Task: estimate the GGA-PBEsol result for Cu5Au in C2/m (remark: without LO-TO splitting).
Answer: highest Γ-point phonon frequency 241 cm⁻¹

Task: estimate the GGA-PBEsol result for Cu2PbGeCl6 in R-3.
Answer: vt (polycrystal) 1.423 km s⁻¹ and θD^el 164.1 K

Q: What does HSE give for Sr3Mg2Cu2As4 in P-3m1?
A: The volume is 23.6 Å³ per atom.

Task: estimate the DFT-LDA result for K2Li2PbO4 in C2/m.
Answer: volume 13.0 Å³ per atom

Q: What does vdW-DF give for Fe2PtPd in P4/mmm?
A: The net magnetization is 1.66 Bohr magnetons per atom.

Q: What does DFT-LDA give for Pb2CdO2I2 in C2/m?
A: The enthalpy of formation is -1.16 eV/atom.

Q: What does GGA-PBEsol give for Ba2BiNbO6 in C2/m?
A: The enthalpy of formation is -2.55 eV/atom.

Task: estimate the HSE result for Nb3N in P-6m2.
Answer: theoretical E_gap 0.00 eV

Task: estimate the vdW-DF result for SrCa3Pb6Ga2 in R3m.
Answer: enthalpy of formation -0.31 eV/atom

Q: What does r2SCAN+D3(BJ) give for ZrNbN2 in Pmmn?
A: The enthalpy of formation is -1.60 eV/atom.

Task: estimate the MS0 result for CdZnPb2As4 in I-4.
Answer: mean density of states in a window of roughly ±0.2 eV centred on EF 0.051 states/eV per atom

Task: estimate the r2SCAN+D3(BJ)-ATM result for orthorhombic lanthanum scandate (uniaxially strained by -1.2% along [010]).
Answer: theoretical lowest direct bandgap 4.487 eV
In experiments on unstrained LaScO3 (Pnma), the band gap is 6.0 eV (onset of optical conductivity).